First-principles data

Ag1 B4 Na7 O10 (#1) | PBE+D3(BJ) | electron effective mass 0.56 m0
Nb2 O5 (#65), +0.8% uniaxial strain parallel to [100] | SevenNet-0 (machine-learned potential) | strain energy Es 0.530 meV/atom | uniaxial normal stress (compression negative) 1.487 GPa
N4 Nb1 O4 Ta3 (#8) | DFT-LDA (remark: doubtful) | electron effective mass 1.23 m0
Ca2 Cu1 O6 Os1 (#225) | r2SCAN meta-GGA | mean density of states in a window of roughly ±0.2 eV centred on EF 0.439 states/eV per atom | spin polarization near the Fermi level 28.70 % | largest atomic spin magnetic moment 0.957 μB
B1 O4 V1 (#65), at 15 gigapascals | DFT (PBEsol) | computed bandgap 0.00 eV
Al1 Ga1 O4 Zn1 (#160), -3% uniaxial strain parallel to [11-20] | PET-OMat-S (machine-learned potential) | strain energy Es 4.130 meV/atom | uniaxial normal stress (compression negative) -4.123 GPa
L10 CoPt | DFT (PBE) (remark: without LO-TO splitting) | ω_max(Γ) 216 1/cm
ZnSiAsSb (R3m), +1% biaxial strain in the (0001) plane, other dimensions held | SevenNet-l3i5 (machine-learned potential) | strain energy Es 1.563 meV/atom | mean in-plane stress (negative in compression) 0.974 GPa
LaCo3B4O12 (R32) | LAK (remark: doubtful) | hole effective mass mh* harmonically averaged over directions 2.631 m0
β-Zn2V2O7 (C2/m) | DFT (PBEsol) | average volume per atom 12.0 Å³/atom; vs experiment: volume 12.71 Å³/atom (diffraction)
Pt1 S2 Se2 V1 (#164) | PBE+D3(BJ) | E_f -0.55 eV/atom
Al1 In2 N4 Y1 (#156) | DFT (PBEsol) | average volume per atom 14.8 Å³/atom
Br1 Cl1 Cs2 (#12), +1.6% (001) biaxial strain | DFT (PBE) | unit cell dimension a 17.23 angstrom | unit cell dimension b 5.194 angstrom | lattice parameter c 8.743 angstrom | theoretical density 3.280 g/cc | ⟨dNN⟩ 3.597 angstrom | d_min(Br–first shell) 3.630 angstrom
Be1 Hg3 S7 Zn3 (#160) | DFT-LDA | E_f -0.59 eV/atom
O9 Pb3 Ti2 Zr1 (#25), +3% (010) biaxial strain | PET-OMat-S (machine-learned potential) | average volume per atom 14.9 Å³/atom
O8 Si1 Ti3 (#65) | DFT (PBE) | computed minimum direct energy gap 1.623 eV
tetragonal WO3 (#129) | DFT (PBEsol) | computed minimum direct energy gap 0.578 eV; vs experiment: WO3 (P21/c): smallest direct gap 3.5 eV (direct optical gap, photoelectrochemical)
Mo3 O12 W1 (#6), +1.5% uniaxial strain parallel to [100] | PBE+rVV10L | hole effective mass mh* harmonically averaged over directions 1.825 m0
Y2Mn2O7 (Fd-3m), spins alternating (001) planes | HSE06 hybrid DFT | magnetization M 0.00 μ_B/atom; vs experiment: Y2Mn2O7 (Fd-3m): saturation moment per atom 0.4818 μB (powder, 5 K, magnetization versus field)
Sn2Hf2S7Se (P3m1) | DFT-LDA | hole effective mass mh* harmonically averaged over directions 0.528 m0
Al1 As4 B3 (#44), at 1.5 gigapascals | rev-vdW-DF2 (remark: doubtful: the average over energy may be far from the value at the Fermi level itself, and can even change the other way) | mean density of states in a window of roughly ±0.4 eV centred on EF 0.160 states/eV per atom
SnSiGe2 (P3m1) | rVV10 | total density of states (TDOS) at EF 0.115 states/eV per atom
wurtzite GaN (#186), +1.5% (0001) biaxial strain | PBE+D3(BJ) | average volume per atom 11.9 Å³/atom; vs experiment: unstrained GaN (P63mc): volume 11.52 Å³/atom (diffraction)
Mo1 O9 Te2 (#123) | DFT-LDA | theoretical density 5.101 g/cc | ⟨dNN⟩ 1.882 angstrom | unit cell dimension a 3.774 angstrom | lattice parameter c 11.32 angstrom | average of the 6 shortest interatomic distances from the Te site 1.890 angstrom